When TaAlO4 (P2/c) is calculated with DFT-r2SCAN, the V/N is 10.1 Å³ per atom. Experiment gives TaAlO4 (C2/m) a volume of 11.73 Å³/atom (diffraction).
When a neutral native lanthanum interstitial (La_i) in La2H2Cl3I (P3m1) (32-atom cell, from the pure elements) is calculated with rVV10 (remark: doubtful: the cells may differ in a second way, such as a distortion that only some of them made, so their differences needn't come from the stated change), the formation enthalpy is 1.41 eV.
We ran DFT (LDA) on CuNi2Co (I4/mmm) and found that its DOS near E_F (about ±0.2 eV) is 1.098 states/eV per atom, its mean magnitude of the group velocity on the Fermi surface is 2.593 10⁵ m/s, its spin polarization around the Fermi energy is -67.74 % and its maximum spin magnetic moment on a single atom is 1.490 μB.
We ran vdW-DF-cx on Ta4Se7S (Pm) (remark: doubtful: the cells may differ in a second way, such as a distortion that only some of them made, so their differences needn't come from the stated change) and found that its DOS near E_F (about ±0.4 eV) is 0.543 states/eV per atom.
When the (100) face of BaNa2SiSe4 (I-42m) (7.4 Å film) is calculated with HSE12s (remark: doubtful: it includes the strain energy of another functional's geometry), the surface energy γ is 0.31 J/m^2.
When the (010) face of Ga2Pd6Sc (C2/m) (6.7 Å film) is calculated with DFT-r2SCAN, the DOS near E_F (about ±0.2 eV) is 0.404 states/eV per atom.
When the (101) face of Cu2SiSe4 (I-42m) (18.9 Å film) is calculated with DFT-r2SCAN, the workfunction is 5.67 eV.
When V2Nb2Ta3N7 (P3m1) is calculated with DFT-PBEsol, the calculated occupied-unoccupied gap is 0.000 eV.
We ran HSE12s on the (100) face of Al2Ga4AsSb5 (C2) (6.4 Å film) and found that its calculated bandgap is 0.57 eV.
When a (0001) surface slab of CuPd3 (about 9 Å thick, with Mn for the outermost Cu) is calculated with DFT-PBEsol, the mean distance to the closest neighbouring atom is 2.666 Å, the thickness between the outermost atoms is 6.699 Å and the minimum distance d_min from a substitution site to any atom in the rest of the slab is 2.667 Å.
When the (100) face of GaCuSr2O3S (P4/nmm) (3.8 Å film) is calculated with r2SCAN+D4, the workfunction is 3.37 eV.
When ZrCuSn (P31m) is calculated with DFT-HSE06, the DOS near E_F (about ±0.4 eV) is 0.340 states/eV per atom.